DFT results

With PET-OMAD-S (machine-learned potential), we obtain for the (001) surface of Pd5AuAl6 in P2/m (13.0 Å film) a specific surface energy of 1.21 J/m².
Calculations on SrMg2PtGe in #107 with r2SCAN yield an E_f of -0.71 eV atom⁻¹.
With TASK, we obtain for NaSbSeS in P2/m an electron effective mass m* of 0.27 mₑ.
With LDA, we obtain for RbMoPO5Cl in #129 a largest local spin magnetic moment μ_spin of 0.759 μB. Measurements on RbMoPO5Cl (P4/nmm) find an ordered moment of 0.53 μB (for Mo, at 1.5 K, by neutron diffraction, on a powder).
Calculations on a neutral H interstitial in YPd7Si2 in I4/mmm (30-atom cell, from the pure elements) with SevenNet-l3i5 (machine-learned potential) yield a formation energy E_f of 0.09 eV.
With HSE06, we obtain for the point defect Va_Sn⁰ (site 5 of 5) in Sn5Si2Ge7 in #160 (42-atom cell, from the pure elements) (remark: doubtful: it includes the strain energy of another functional's geometry) a formation energy E_f of 0.60 eV.
Calculations on InGa4NAs4 in #160 with r2SCAN yield a calculated band gap of 0.00 eV.
With PBEsol, we obtain for La4RuCu3 in Pmm2 a density of states within about 0.4 eV of the Fermi energy of 0.877 states/eV per atom, a VRH shear modulus G of 14.75 GPa, a polycrystalline Young's modulus (Hill) of 40.78 GPa, a ν (Hill average) of 0.383, an isotropic aggregate V_P of 3.214 km s⁻¹ and a S-wave velocity of the polycrystalline material of 1.402 km s⁻¹.
With MACE-MPA-0+D3(BJ) (machine-learned potential), we obtain for the point defect Ti_Sb in tetradymite-type Sb2SeTe2 (1 in 14) a ΔE_sub of -1.41 eV.
Calculations on the point defect Au_Ir (14-fold site) in Sc2Ir5P2 in #123 (1 in 20) with r2SCAN yield a length of lattice vector a of 4.020 angstrom, a c of 8.427 angstrom, an average distance from the impurity site to the 14 nearest atoms of 2.908 angstrom and a per-atom volume change ΔV/V_0 of 0.660 %.
With HSE06, we obtain for a film with its surfaces parallel to the (010) planes of Mg5Rh6Bi (about 13 Å thick ({110} on the underlying cubic axes)) a density of states within about 0.2 eV of the Fermi energy of 0.304 states/eV per atom.
Calculations on La2Cd3Ga2 in C2/m with SevenNet-0 (machine-learned potential) yield a θ_D from the mean sound velocity of 154.6 K.